MS2 predicts that zinc-blende gallium monoarsenide (-1.5% biaxial strain in the (001) plane) has a total energy per atom referenced to zero strain of 3.039 meV/atom and an average in-plane normal stress (+ tensile, − compressive) of -1.637 GPa. PBEsol predicts that niobium tin carbide MAX phase has a volume of 15.6 Å3/atom. PBEsol predicts that VNbCN (No. 156) has an elastic stiffness constant C$_{13}$ of 173.6 GPa, an elastic stiffness constant C$_{33}$ of 653.2 GPa, an elastic stiffness constant C$_{44}$ of 107.6 GPa, an unscreened plasma energy averaged over polarisation directions of 4.526 eV, a basal-plane Drude plasma energy ħω_p of 4.501 eV and an unscreened plasma frequency along c of 4.576 eV. PBEsol gives B$_{2}$AsSb (No. 160) (-3% uniaxial strain along [0001]) a bulk modulus B$_{0}$ of 130 GPa. In the lab, LiO (P63/mmc) shows an optical gap of 3.0 eV (powder, 295 K, UV/Vis diffuse reflectance). PBEsol gives Föppl-structure dilithium peroxide a calculated bandgap of 2.14 eV. Measurements on Cs2AgBiCl6 (Fm-3m) find a volume of 31.43 Å³/atom (293 K, diffraction). SevenNet-l3i5 (machine-learned potential) predicts that caesium silver bismuth chloride double perovskite (No. 225) has a volume of 32.9 Å3/atom. PBEsol gives zinc-blende CdTe (F-43m) (+2.4% biaxial strain in the (001) plane, other dimensions held) a mean NN distance of 2.856 angstrom, a shortest Te–X distance (X in the first shell) of 2.856 angstrom and a d$_{max}$ from Te to its first coordination shell of 2.856 angstrom. In experiments on AlF3 (R-3c), the band gap is 11.0 eV (approximate value). PBEsol gives α-AlF3 (R-3c) a calculated smallest valence-to-conduction band gap at the same k-point of 7.785 eV. PBEsol gives D022 TaGa$_{3}$ (on the lattice of TaAl3) a bulk modulus B$_{0}$ of 133 GPa. PBE gives rhombohedral tetraaluminium tricarbide (at 20 GPa) a CBM effective mass of 0.34 m₀. PET-MAD-S 1.6 (machine-learned potential) gives InW (Pm-3m) a mixing enthalpy (reference states: W and In, both in space group Im$\bar{3}$m) of 944.9 meV/atom. PBE predicts that AgTi$_{3}$ (No. 139) has a DOS within ~0.2 eV of E$_{F}$ of 1.511 states/eV per atom and an average Fermi velocity of 1.919 10⁵ m/s. vdW-DF-cx predicts that ZrTaCu$_{2}$ (No. 187) (remark: doubtful) has an average Fermi velocity of 3.333 10⁵ m/s. PBEsol gives ordered Mg$_{0.5}$Zn$_{0.5}$Se (No. 166) (remark: doubtful: the gap is so narrow that the bands may be inverted) a reciprocal of the direction-averaged inverse hole effective mass of 0.561 m₀. Experiment gives ZrO2 (P21/c) a band gap of 5.5 eV. HSE06@PBE predicts that m-zirconium oxide has a calculated bandgap of 5.58 eV. PBEsol gives defect chalcopyrite zinc indium selenide an elastic stiffness constant C$_{44}$ of 25.33 GPa, a Poisson's ratio (Voigt–Reuss–Hill average) of 0.267, a v$_{L}$ (polycrystal) of 3.300 km s⁻¹, a transverse elastic wave velocity in the polycrystal of 1.860 km s⁻¹ and a Θ$_{D}$ (elastic) of 206.6 K.